Zr3ScAg4Ga4 intermetallic (space group #12) was studied in HISS, where its density of electronic states g(E) within roughly 0.4 eV on either side of the Fermi level equals 0.456 states/eV per atom and its ΔE_mix vs. P63/mmc ScAgGa and P63/mmc ZrAgGa equals -3.784 meV atom⁻¹.

Within PET-MAD-S 1.6 (machine-learned potential), the tantalum tungsten molybdenum nitride TaW2MoN4 (space group #38) (remark: without LO-TO splitting) is found to have a highest phonon wavenumber at q = 0 (without LO–TO splitting) of 591 cm-1.

Experimentally, unstrained ZrN (Fm-3m) has a volume of 11.99 Å³/atom (diffraction). Within hybrid DFT (HSE06), B1 zirconium mononitride (uniaxial strain ∥ [001]: -2.4%) is found to have a mean atomic volume of 11.7 Å³ per atom.

KNa2TlBrCl3 (space group Pm) (+1.5% biaxial strain in the (001) plane) was studied in hybrid DFT (HSE06), where its largest Br–ligand distance in the first coordination shell equals 3.272 Å and its out-of-plane strain normal to (001) equals -1.329 %.

BeZnSe2 (space group Pna21) (at 6 GPa) was studied in DFT (r2SCAN) (remark: without LO-TO splitting), where its highest phonon wavenumber at q = 0 (without LO–TO splitting) equals 561 cm-1.

Within DFT-PBEsol, the barium magnesium sulfide BaMg2S3 (space group #164) is found to have a ΘD (elastic) of 363.6 K.

Within DFT-PBEsol, Hf2SnPtS8 (space group C2/m) (remark: doubtful) is found to have an ε∞ (isotropic average) of 10.04 and a directionally averaged long-wavelength refractive index of 3.169.

In2AlP2Sb (space group P3m1) was studied in DFT (r2SCAN), where its unit-cell edge length a equals 4.211 Å, its lattice parameter c equals 10.47 Å, its ρ equals 4.547 g cm⁻³ and its mean nearest-neighbour distance equals 2.555 Å.